DFT results

Al4AsP3O16 [I-4, tetragonal] by DFT-PBEsol → volume 15.8 Å³ per atom
monoclinic InSe [C2/m], sheet, 2 layers by r²SCAN+D3(BJ) → electron affinity 3.80 eV [lab value: InSe (layered, R3m): electron affinity 4.45 eV (few layers)]
Ti2SrBaO6 [R3m, rhombohedral] by RPBE → theoretical band gap 2.43 eV [lab value: Ba0.5Sr0.5TiO3 (alloy, Pm-3m): optical gap 3.2 eV (film, spin-coated at 8000 rpm on Si, annealed at 850 C, Tauc plot from reflectance)]
CrB-type CaSi, (001) slab, film thickness 7.7 Å by DFT-PBE → density of states within about 0.2 eV of the Fermi level 0.488 states/eV per atom
LiBGeO4 [I-4], (100) surface, 4.6 Å film by HSE06@PBE → electron affinity 2.70 eV
GeSb2Te4 [R-3m, rhombohedral] by rSCAN (remark: doubtful: the average over energy may be far from the value at the Fermi level itself, and can even change the other way) → density of states within about 0.4 eV of the Fermi level 0.453 states/eV per atom
Sn2Ge3SeTe4 [Cm, monoclinic] by DFT-r2SCAN (remark: doubtful: the gap is so narrow that the bands may be inverted) → mean electron effective mass 0.10 electron masses
In3GaAl4P6As2 [Pm] by DFT-PBEsol → volume 22.8 Å³ per atom
1T'-TaTe2, (010) slab, film thickness 5.4 Å by DFT-PBEsol → theoretical band gap 0.00 eV [lab value: bulk TaTe2 (C2/m): band gap 0 eV (metallic, no gap)]
In3ScTe4 [I-42m, tetragonal], (100) slab, film thickness 8.3 Å by DFT-PBEsol (remark: doubtful: it includes the strain energy of another functional's geometry) → surface energy 0.18 J/m²
Al2GaN3 [P3m1, trigonal], neutral antisite Al on the Ga sublattice (Al_{Ga}), +2% biaxial strain in the (0001) plane (cubic {111}), 24-atom supercell, referenced to the pure elements by DFT-PBE → formation energy -1.82 eV
Na2CeYSe4 [C2/m] by HSEsol → net magnetic moment 0.12 μB per atom